Computed values

- MgZnO2 (P4/mmm), (110) surface, 8.4 Å film: PBEsol electron affinity 3.0 eV
- AlGaN2 (R-3m), (10-10) surface, 3.4 Å film: PBE electron affinity 4.9 eV
- Si3H, sheet: WC electron affinity 3.8 eV
- HfTiO4 (Pc), (010) surface, 14.8 Å film: LDA electron affinity 4.6 eV
- B2 CsI(110) surface, film 9.6 angstroms in thickness: RPBE+D3(BJ) electron affinity 1.3 eV [expt.: CsI (Pm-3m): electron affinity 0.1 eV]
- PbCdTe2(11-20) surface (R-3m, no. 166), film 8.8 angstroms in thickness: PBE electron affinity 4.0 eV
- wurtzite AlSb(11-20) surface, film 13.0 angstroms in thickness: HSE06@PBE electron affinity 3.6 eV [expt.: AlSb (zincblende, F-43m): electron affinity 3.64 eV (300 K)]
- SnO2, (100)-oriented slab, ~12 Å thick: r²SCAN electron affinity 6.5 eV
- AgCoO2(11-20) surface (R-3m, no. 166), film 8.5 angstroms in thickness: r²SCAN electron affinity 4.2 eV
- ordered In0.6Ga0.4P0.8As0.2(11-20) surface (R3m, no. 160), film 6.2 angstroms in thickness: PBE electron affinity 4.6 eV
- beta-Si3N4(0001) surface, film 5.9 angstroms in thickness: RPBE electron affinity 3.8 eV [expt.: Si3N4 (amorphous): electron affinity 2 eV]
- wurtzite SiC(10-10) surface, 8.0 Å layer with hydrogen surface passivation: LDA electron affinity 2.3 eV
- BiGaO3 (R3c), (11-20) surface, 11.0 Å film: PBEsol electron affinity 4.1 eV
- β-InSe (P63/mmc, no. 194), 2D slab, 2-layer slab: PBE+D3(BJ) electron affinity 4.6 eV [expt.: InSe (layered, R3m): electron affinity 4.45 eV (few layers)]
- o-HfO2(100) surface (Pca21, no. 29), film 7.9 angstroms in thickness: HSE06@PBE electron affinity 2.4 eV [expt.: HfO2 (phase not stated): electron affinity 2.7 eV]
- ordered Mg0.5Hg0.5Se0.5Te0.5(11-20) surface (R3m, no. 160), film 8.9 angstroms in thickness: PBE electron affinity 4.0 eV
- PbHgTe2 (R3m, no. 160), 2D slab, number of layers: 1: optB86b-vdW (remark: doubtful) electron affinity 4.9 eV
- wurtzite AlN(10-10) surface (P63mc, no. 186), film 16.2 angstroms in thickness: HSE06@PBE electron affinity 2.5 eV [expt.: AlN (wurtzite, P63mc): electron affinity 1.9 eV (298 K)]
- In2AlP3(010) surface (Imm2, no. 44), film 12.2 angstroms in thickness: RPBE electron affinity 3.8 eV
- SiO2, (001)-oriented slab, ~9 Å thick: HSE06@PBE electron affinity 3.6 eV
- 1T-HfSe2, 2D slab, 3-layer slab: MS2 electron affinity 5.2 eV
- Ga6Te2SSe3, 2D slab: PBEsol+SOC (remark: doubtful) electron affinity 3.8 eV
- ordered Mg0.5Zn0.5Te(11-20) surface (P3m1, no. 156), film 8.9 angstroms in thickness: r²SCAN+rVV10 electron affinity 3.2 eV
- ordered Mg0.5Cd0.5Te(110) surface (I-42d, no. 122), film 6.9 angstroms in thickness: LDA electron affinity 3.8 eV
- KNa2Cl3(010) surface (Immm, no. 71), film 14.8 angstroms in thickness: PBEsol electron affinity 1.5 eV
- NaMgAs (P4/nmm), (001) surface, 14.2 Å film: HSE06@PBE electron affinity 1.7 eV
- BiCuSeO(100) surface (P4/nmm, no. 129), film 3.9 angstroms in thickness: HSE06 electron affinity 3.0 eV
- Au2O3 (Fdd2), (010) surface, 12.8 Å film: r²SCAN+D4 electron affinity 6.3 eV
- ordered In0.5Ga0.5Se (P3m1, no. 156), 2D slab, number of layers: 1: r²SCAN+D3(BJ) (remark: doubtful) electron affinity 4.1 eV
- alpha-cristobalite GeO2(001) surface, film 7.2 angstroms in thickness: PBEsol electron affinity 5.9 eV
- Te5Se(100) surface (P2, no. 3), film 5.8 angstroms in thickness: rSCAN electron affinity 4.9 eV
- orthorhombic CaCl2(001) surface (Pnnm, no. 58), film 4.1 angstroms in thickness: r²SCAN electron affinity 2.0 eV